crystal  symmetry  case  method  remark  result  experiment
Ga5As3Te3  P31m  -  r2SCAN  -  volume 26.6 Å³ per atom  -
UZr2C3  Fddd  -  r2SCAN  -  net magnetic moment 0.00 μB per atom  -
GeSi  P-6m2  -  r2SCAN  -  shear modulus 62 GPa; Young's modulus 150 GPa  -
GdAuO3  Pbcm  -  r2SCAN  -  formation energy -2.04 eV per atom  -
CaMoO3  Pnma  -  r²SCAN+U  -  shear modulus 83 GPa; Young's modulus 216 GPa  -
Na2Ba2(O2)3  P2_1/c  -  r2SCAN  -  density 4.55 g/cm³; energy above competing phases 31 meV/atom; cohesive energy 4.03 eV/atom  -
Ba2NiNbO6  R3m  -  r²SCAN+U  -  formation energy -2.73 eV per atom  -
ZnSc3InGa4TiO15  C2  -  r2SCAN  -  electronic permittivity 4.03; lowest optical vibration at Γ 33 cm⁻¹; highest vibration at Γ, with the longitudinal shift 855 cm⁻¹  -
Pt2Hf8N7  R-3m  -  r2SCAN  -  formation energy -1.67 eV per atom  -
Mg6Zn5In2Sb2O18F2  I-4  (110) slab  r2SCAN  -  surface energy 1.39 J/m²  -
Sc4Rh3Sn  P4/mmm  (112) slab  RPBE  -  adsorption energy of N by RPBE -0.87 eV  -
Sc2Si2O7  P-1  -  HSE06  -  calculated band gap 5.91 eV  -
CsBa3(CN2)(N3)F4  P-42m  -  r²SCAN+rVV10  -  formation energy -2.15 eV per atom  -
LiBa8Cu3(AsO4)7(SO4)  P1  -  r²SCAN+U  -  calculated band gap 2.34 eV  -
Bi2Sn4SiO13  C2/c  -  r²SCAN+rVV10  -  volume 13.1 Å³ per atom  -
SrMg2Se3  P-3m1  -  r²SCAN+rVV10  -  binding energy of a hydrogen-like donor 36.2 meV; orbital radius of a hydrogen-like donor 12.7 Å; static permittivity that screens a point charge 15.3  -
K2Mo2O7  P-1  -  r2SCAN  -  volume 16.0 Å³ per atom  volume = 15.79 Å³/atom (diffraction)
SrMgSbF  R-3m  -  r²SCAN+rVV10  -  density 4.19 g/cm³; energy above competing phases 96 meV/atom; cohesive energy 3.95 eV/atom  -
ilmenite-type TlSbO3  R-3  -  r²SCAN+rVV10  -  density 7.21 g/cm³; cohesive energy 4.17 eV/atom  -
YCu4P2  R-3m  -  r2SCAN  -  formation energy -0.56 eV per atom  -
BeCdSn2P4  I-4  (121) surface  r2SCAN  -  surface energy 0.78 J/m²  -
NaAg2Al3F12  Cmcm  -  derived from HSE06, and from the study of self-trapping (r²SCAN, with the carrier's self-interaction removed), with any spin-orbit correction  -  calculated band gap, with any spin-orbit shift, less the depth of the self-trapped hole's level 1.44 eV  -
NaSb2F9  P3c1  -  r²SCAN+rVV10  -  net magnetic moment 0.00 μB per atom  -
NaGdGe28Se6S24  P-1  -  r2SCAN  -  formation energy -0.29 eV per atom  -
CaCoZr2O6  R-3  -  HSE06  -  calculated least direct gap 4.42 eV  -
Tm2Ge2O7  P41212  -  HSE06  4f levels left out  calculated band gap 5.80 eV  -
Lu2TiO5  Cmcm  -  r2SCAN  -  depth of the self-trapped electron's level 1.69 eV; electron self-trapping energy 0.75 eV  -
Sr6Ti4IrNbV12O48  P-1  gap: G0W0, wavelength: 589, thickness: 500  r²SCAN with independent particles and G0W0's gap, where absorption reaches 1 per μm  -  photon energy at which absorption reaches 1 per μm 2.47 eV  -
MgTiPt2Sb2  I-42d  interstitial H  r²SCAN+rVV10  -  binding energy of one added H atom -1.33 eV; volume that one added H atom takes up 2.6 Å³; change of the cell's net moment with one H atom added 0.00 μB  -
Zn7OsW8O32  P2  -  r²SCAN+U  -  volume 11.0 Å³ per atom  -
Fe3Ga2  P4/mmm  -  r2SCAN  -  bulk modulus 148 GPa  -
ZnGeO3  C2/c  -  HSE06  -  calculated least direct gap 4.44 eV; density 5.08 g/cm³; energy above competing phases 40 meV/atom  -